Computed values

When Fe substituting for Ga (4-fold site) in trigonal Ga2Al2N3As in P3m1 (sublattice concentration 1/8) is calculated with GGA-PBE, the mean density of states in a window of roughly ±0.4 eV centred on E_F is 0.170 states/eV per atom, the degree of spin polarisation around E_F is -53.70 %, the net spin magnetization integrated over the cell is 3.857 μ_B and the maximum local spin moment is 3.264 μ_B.
When trigonal AuCdSn2 in P-3m1 is calculated with GGA-PBEsol, the mean density of states in a window of roughly ±0.2 eV centred on E_F is 0.347 states/eV per atom, the average Fermi velocity is 8.596 10⁵ m/s, the arithmetic mean of the Voigt and Reuss shear moduli is 17.91 GPa, the E_Hill is 49.05 GPa, the C11 is 85.29 GPa and the C12 is 57.43 GPa.
When the (111) surface of antifluorite Mg2Ge in Fm-3m (7.3 Å film) is calculated with HSE06@PBE, the ionization energy is 3.61 eV.
When B2 IrGa is calculated with GGA-PBEsol, the volume is 13.8 Å³ per atom. In the lab, it shows a volume of 13.55 Å³/atom (diffraction).